DFT results

According to r²SCAN-L, elpasolite BiNaCs₂Cl₆ has a lattice constant a of 10.826 Å. Measurements on it find a = 10.843 Å (298 K, diffraction).
According to BEEF-vdW, orthorhombic TaTlS₃ in Pnma, No. 62 has a lattice constant a of 9.543 Å, a b lattice parameter of 3.543 Å and a unit-cell edge length c of 14.755 Å. In the lab, TaTlS3 (Pnma) shows a = 9.228, b = 3.503, c = 14.209 Å (diffraction, on the paper's own axes).
At the DFT-PBE level, layered CoLiO₂ in R3̄m, No. 166 shows a lattice constant a of 2.849 Å and a unit-cell edge length c of 14.019 Å. Experimentally, it has a = 2.817, c = 14.045 Å (layered rhombohedral).
According to r²SCAN+D3, trigonal Cd₂EuP₂ in P3̄m1, No. 164 has a lattice constant a of 4.308 Å and a unit-cell edge length c of 7.050 Å. Experimentally, it has a = 4.325, c = 7.177 Å (trigonal CaAl2Si2-type, 298 K, XRD).
At the vdW-DF3-opt2 level, orthorhombic SiSe₂ shows a lattice constant a of 5.976 Å, a b lattice parameter of 9.293 Å and a unit-cell edge length c of 5.888 Å. When it is measured, a = 5.998 Å (structure determination, on the paper's own axes).
At the revPBE level, monoclinic GdNO₅H₂ in P2₁, No. 4 (remark: it relaxed far from the starting structure) shows a lattice constant a of 6.615 Å, a b lattice parameter of 3.816 Å, a unit-cell edge length c of 8.299 Å and an angle between the a and c axes of 94.85 deg.
According to DFT-PBEsol, MnAl2O4 spinel in Fd-3m has a lattice constant a of 8.189 Å. In experiments on it, a = 8.241 Å (spinel).
According to LAK, B19 PtMo has a lattice constant a of 4.521 Å, a b lattice parameter of 2.760 Å and a unit-cell edge length c of 5.010 Å. Experiment gives PtMo (Pmma) a = 4.475, b = 2.729, c = 4.914 Å (on the paper's own axes).
At the HSEsol level, tetragonal In₅RhCe in P4/mmm, No. 123 shows a lattice constant a of 4.622 Å and a unit-cell edge length c of 7.495 Å. Experimentally, it has a = 4.653, c = 7.538 Å (tetragonal HoCoGa5 type, single crystal, powder x-ray diffraction).
According to BEEF-vdW, orthorhombic OsB₂ in Pmmn, No. 59 has a lattice constant a of 2.887 Å, a b lattice parameter of 4.697 Å and a unit-cell edge length c of 4.098 Å. When it is measured, a = 4.684, b = 2.871, c = 4.075 Å (on the paper's own axes).
According to BEEF-vdW, NaCl-type HfC has a lattice constant a of 4.654 Å. Experimentally, it has a = 4.64 Å.
According to BLYP, AlB2-type TaB2 in P6/mmm has a lattice constant a of 3.104 Å and a unit-cell edge length c of 3.416 Å. Experiment gives TaB2 (P6/mmm) a = 3.078, c = 3.265 Å (AlB2 type).
According to DFT (r2SCAN), rock-salt KH has a lattice constant a of 5.654 Å. In the lab, KH (Fm-3m) shows a = 5.7 Å (B1).
According to vdW-DF2, beta-Ga₂O₃ has a lattice constant a of 12.672 Å, a b lattice parameter of 3.139 Å, a unit-cell edge length c of 5.972 Å and an angle between the a and c axes of 103.62 deg. Experiment gives it a = 4.982, c = 13.433 Å (298 K, on the paper's own axes).
According to r²SCAN-L, rutile FeF₂ has a lattice constant a of 4.650 Å and a unit-cell edge length c of 3.362 Å. Experiment gives it a = 4.7, c = 3.31 Å (rutile).
According to optB86b-vdW, hexagonal Al₃Ni₂Ce in P6/mmm, No. 191 has a lattice constant a of 5.263 Å and a unit-cell edge length c of 4.021 Å. As measured, it has a = 5.28, c = 4.04 Å (CaCu5 type superstructure).
According to LAK, orthorhombic InYBa₂Te₅ in Cmc2₁, No. 36 has a lattice constant a of 4.634 Å, a b lattice parameter of 20.903 Å and a unit-cell edge length c of 14.591 Å. In experiments on InYBa2Te5 (Cmc21), a = 4.514, b = 20.087, c = 14.093 Å (153 K, diffraction, on the paper's own axes).
According to PBE+D3, monoclinic Bi₃O₄Cl in C2/c, No. 15 has a lattice constant a of 19.224 Å, a b lattice parameter of 5.696 Å, a unit-cell edge length c of 5.709 Å and an angle between the a and c axes of 107.02 deg.
At the MS2 level, monoclinic In₂Ag₂GeSe₆ in Cc, No. 9 shows a lattice constant a of 12.808 Å, a b lattice parameter of 7.552 Å, a unit-cell edge length c of 12.727 Å and an angle between the a and c axes of 109.64 deg. When it is measured, a = 12.692, b = 7.492, c = 12.644 Å (on the paper's own axes).
At the SCAN level, orthorhombic In₄Ba₅Te₄S₇ in Imm2, No. 44 shows a lattice constant a of 4.401 Å, a b lattice parameter of 39.410 Å and a unit-cell edge length c of 7.411 Å. Experiment gives In4Ba5Te4S7 (Imm2) a = 4.376, b = 39.11, c = 7.345 Å (293 K, diffraction, on the paper's own axes).
According to r²SCANh, rock-salt RbF in Fm-3m has a lattice constant a of 5.624 Å. In the lab, it shows a = 5.63 Å (NaCl structure, x-ray diffraction).
At the r²SCAN0 level, alpha-IrV in Cmmm, No. 65 shows a lattice constant a of 5.727 Å, a b lattice parameter of 6.707 Å and a unit-cell edge length c of 2.825 Å. When it is measured, a = 5.791, b = 6.756, c = 2.796 Å (diffraction, on the paper's own axes).
At the DFT (r2SCAN) level, mixed-valence perovskite AuCsBr₃ shows a lattice constant a of 7.793 Å and a unit-cell edge length c of 11.496 Å. When AuCsBr3 (I4/mmm) is measured, a = 7.787 Å (tetragonal distorted perovskite, single crystal, 298 K, single-crystal X-ray diffraction).
At the DFT-PBE level, hexagonal Sc₅Ge₃ in P6₃/mcm, No. 193 shows a lattice constant a of 7.967 Å and a unit-cell edge length c of 5.905 Å. In experiments on it, a = 7.94, c = 5.88 Å (hexagonal).
At the vdW-DF3-opt2 level, Nb2AlC MAX phase in P63/mmc shows a lattice constant a of 3.105 Å and a unit-cell edge length c of 13.875 Å. When it is measured, a = 3.107, c = 13.888 Å (polycrystal, aluminium-poor samples).
According to r²SCANh, monoclinic In₆S₇ in P2₁/m, No. 11 has a lattice constant a of 9.151 Å, a b lattice parameter of 3.899 Å, a unit-cell edge length c of 17.374 Å and an angle between the a and c axes of 101.93 deg. In the lab, it shows a = 9.09, b = 3.887 Å (crystal structure determination, on the paper's own axes).
According to LAK, cubic Tl₂Cd₂S₃O₁₂ has a lattice constant a of 10.458 Å. As measured, it has a = 10.385 Å (langbeinite).
At the vdW-DF2 level, defect chalcopyrite In₂ZnTe₄ shows a lattice constant a of 6.422 Å and a unit-cell edge length c of 13.001 Å. Experimentally, it has a = 6.122, c = 12.24 Å (defect chalcopyrite, 298 K).
At the r²SCAN0 level, Ca5(PO4)3F in P63/m shows a lattice constant a of 9.328 Å and a unit-cell edge length c of 6.842 Å. Measurements on it find a = 9.374 Å (apatite).
At the PBE+D3 level, tetragonal KN3 in I4/mcm shows a lattice constant a of 6.112 Å and a unit-cell edge length c of 7.059 Å. When it is measured, a = 6.113 Å (diffraction).
According to vdW-DF3-opt2, rhombohedral ReCl₃ in R3̄m, No. 166 has a lattice constant a of 10.206 Å and a unit-cell edge length c of 20.182 Å. Experiment gives it a = 10.27, c = 20.37 Å.
According to revPBE+D3, ErPO4 in I41/amd has a lattice constant a of 6.855 Å and a unit-cell edge length c of 6.010 Å. As measured, it has a = 6.863, c = 6.007 Å (zircon).